We ran DFT-PBE on simple cubic Bi (Pm-3m) and found that its atomic volume is 35.2 Å^3/atom. When Bi (R-3m) is measured, the volume is 35.39 Å³/atom (diffraction).
When Co₂Ni₂PdPt₃ (P4mm) is calculated with EAM (force field), the atomic volume is 12.8 Å^3/atom.
We ran PET-MAD-S 1.6 (machine-learned potential) on Na₂Nb₃S₆ (R32) (+1% [0001] uniaxial strain) and found that its atomic volume is 19.8 Å^3/atom.
We ran vdW-DF on β-Mn2V2O7 (C2/m) (+1.2% uniaxial strain along [010]) and found that its atomic volume is 13.2 Å^3/atom. When unstrained Mn2V2O7 (C2/m) is measured, the volume is 12.85 Å³/atom (diffraction).
When Cs4Fe2S5 (Cm) is calculated with PET-OMat-S (machine-learned potential) (remark: not the ground state), the atomic volume is 40.5 Å^3/atom.
We ran DFT-r2SCAN on GaO₆Sc₃ (R3) (biaxial ε∥ = -2%, (0001) plane) and found that its atomic volume is 11.0 Å^3/atom.
We ran DFT-PBE on C₂Fe₃Mg (P6/mmm) and found that its atomic volume is 9.8 Å^3/atom.
When Hf₃O₈Zr (Pmm2) (biaxial ε∥ = -1.6%, (100) plane) is calculated with DFT-PBEsol, the atomic volume is 10.7 Å^3/atom.